Within HSE06, a Se-on-S substitution (Se_S) (site 1 of 3) in Rb2SiS3 (C2/m, #12) (dopant: Se, 16.7%) is found to have a lattice constant a of 13.49 Å, a unit cell dimension b of 6.987 Å, a c-axis lattice parameter of 9.806 Å, a mean distance between the dopant and its 2 nearest neighbours of 2.345 Å and a change in average atomic volume of 2.181 %.

CoAl5 (P-3m1, #164) was studied in HSE06, where its DOS near EF (about ±0.2 eV) equals 0.355 states/eV per atom.

The (001) face of Ta2Al (I4_1/amd, #141) (film 12.9 angstroms in thickness) was studied in r²SCAN, where its specific surface energy equals 2.25 J/m2.

MgBeGe2P3Sb (P1) was studied in r2SCAN-L, where its effective mass of electrons equals 0.25 mₑ.

The (110) surface of Ir3CoSi2 (Pmc21) (6.9 Å film) was studied in GGA-PBEsol, where its mean nearest-neighbour distance equals 2.355 Å, its geometric slab thickness excluding atomic radii equals 5.685 Å and its separation of the closest pair of atoms equals 2.310 Å.

NbV3Mo2Si4 (Amm2, #38) was studied in PET-MAD-S 1.6 (machine-learned potential), where its transverse sound velocity vt of the polycrystalline aggregate equals 3.901 km/s and its θD from elastic constants equals 535.7 K.

A Ga-on-Ge substitution (Ga_Ge) (next to 1 Ge and 3 Sn) in Sn5Ge4Si3 (P3m1, #156) (1-in-12 replacement) was studied in r²SCAN, where its calculated E_LUMO − E_HOMO equals 0.000 eV.

Within r²SCAN, a Ti-on-Zr substitution (Ti_Zr) in ZrInSb2 (Amm2, #38) (1-in-6 replacement) is found to have a substitution energy E_sub of 1.11 eV.

Within SevenNet-0 (machine-learned potential), CsRhSe2 (P-3m1) is found to have an elastic stiffness c44 of 14.02 GPa, an isotropic Poisson ratio (VRH) of 0.340, a speed of sound (longitudinal, polycrystalline) of 3.498 km/s, a transverse sound velocity vt of the polycrystalline aggregate of 1.723 km/s and a θD from elastic constants of 191.6 K.

The (100) face of ScZrTi2P2 (I4mm, #107) (film 3.7 angstroms in thickness) was studied in PBEsol+DMFT, where its maximum PM-phase persistent d-shell moment equals 0.580 μB, its largest unscreened (instantaneous) d-shell local moment equals 1.740 μB and its quasiparticle mass renormalization equals 1.193.

The (11-20) face of Cu4Al3 (R3m, #160) (film 4.1 angstroms in thickness) was studied in HISS, where its work function φ equals 4.41 eV.

Within vdW-DF2, NbV3S12 (P1, #1) is found to have a DOS near EF (about ±0.4 eV) of 0.345 states/eV per atom, a spin polarization around the Fermi energy of 7.60 % and a highest spin magnetic moment among all atomic sites of 0.773 μB.

Hf2TaNbGe2 (Immm, #71) was studied in HSE06, where its DOS near EF (about ±0.2 eV) equals 0.339 states/eV per atom.

Within HSE06, a Ga-on-Sn substitution (Ga_Sn) (site 2 of 4) in Sn4GeSi7 (P1, #1) (1-in-12 replacement) is found to have a substitution energy E_sub of -0.30 eV.

The (10-10) surface of Ca2RhZn3 (P63/mmc) (13.8 Å film) was studied in BEEF-vdW, where its DOS near EF (about ±0.2 eV) equals 0.576 states/eV per atom.

Fe substituting for Ir in IrRh2Ni5 (I4/mmm) (1 in 4) was studied in GGA-PBEsol, where its DOS near EF (about ±0.4 eV) equals 1.599 states/eV per atom, its spin polarization around the Fermi energy equals -20.32 %, its cell spin magnetic moment equals 15.54 μB and its highest spin magnetic moment among all atomic sites equals 2.706 μB.

Within r2SCAN+SOC, a neutral Zr-on-Si antisite (Zr_Si) (site 4 of 4) in Zr3NbSi4C8 (Pm, #6) (supercell of 32 atoms) (remark: doubtful: the average over energy may be far from the value at the Fermi level itself, and can even change the other way) is found to have a DOS near EF (about ±0.4 eV) of 0.203 states/eV per atom.

V4C2PS (P-6m2, #187) was studied in rMS-RPBEl, where its DOS near EF (about ±0.2 eV) equals 0.534 states/eV per atom.

Within HISS, the (100) face of SrAgTeF (P4/nmm, #129) (film 4.3 angstroms in thickness) (remark: doubtful: it includes the strain energy of another functional's geometry) is found to have a specific surface energy of 0.45 J/m2.

A neutral O vacancy defect (Va_O) in K2H2VOF5 (C2/c, #15) (supercell of 44 atoms) was studied in HSE06, where its mean outward relaxation of the nearest neighbours around the defect equals -0.637 Å and its displacement d_max of the most displaced host atom equals 0.660 Å.

Within r²SCAN, a K-on-Mo substitution (K_Mo) in scheelite-type calcium molybdate (1-in-8 replacement) is found to have a cell spin magnetic moment of 3 μB and a highest spin magnetic moment among all atomic sites of 0.383 μB.

Within HSE06, WPtNi (I4mm, #107) is found to have a DOS near EF (about ±0.2 eV) of 0.556 states/eV per atom and an average electron speed at the Fermi level of 6.549 10⁵ m/s.

Within N12, the (110) face of VNiGe (P2_1/m, #11) (film 11.3 angstroms in thickness) is found to have a DOS near EF (about ±0.2 eV) of 0.860 states/eV per atom.

The (11-20) face of NiAgBi2 (P-3m1, #164) (film 12.9 angstroms in thickness) was studied in HSE06, where its work function φ equals 4.39 eV.

Sc2ZrO (Cmmm, #65) was studied in mBEEF, where its cell volume per atom equals 17.8 Å³ per atom.

The (001) surface of Sc3SeS2 (Immm) (16.7 Å film) was studied in HSE06 (remark: doubtful: it includes the strain energy of another functional's geometry), where its specific surface energy equals 1.23 J/m2.

Within rVV10, a 2D slab of SiC (silicon carbide) (R3m, #160) (number of layers: 1) is found to have a VBM depth below vacuum of 5.05 eV. Experiment gives SiC (phase not stated) an ionisation energy of 6.5 eV (approximate value).

Cd2HgZnS4 (Pmm2, #25) was studied in HSE06, where its calculated largest energy gap near the Fermi level equals 1.729 eV and its calculated E_LUMO − E_HOMO equals 1.729 eV.

Within DSH, MgZn3S4 (P3m1) is found to have a calculated largest energy gap near the Fermi level of 4.177 eV and a calculated E_LUMO − E_HOMO of 4.177 eV. In experiments on Zn0.75Mg0.25S (alloy, P63mc), the band gap is 3.95 eV (film, 300 K, optical transmission).

Within SCAN+rVV10, a (100) surface slab of ordered Cd0.6Zn0.4S (approx. thickness: 8 Å, orientation: {110} (parent cubic basis)) is found to have an EA of 3.95 eV.

Within HSEsol+SOC, the (110) surface of OsRuP4 (P2/m) (7.5 Å film) (remark: doubtful) is found to have a work function φ of 5.00 eV.

Within GGA-PBEsol, the (110) surface of Zr2RuPd (P4/mmm) (6.8 Å film) is found to have a DOS near EF (about ±0.2 eV) of 0.722 states/eV per atom.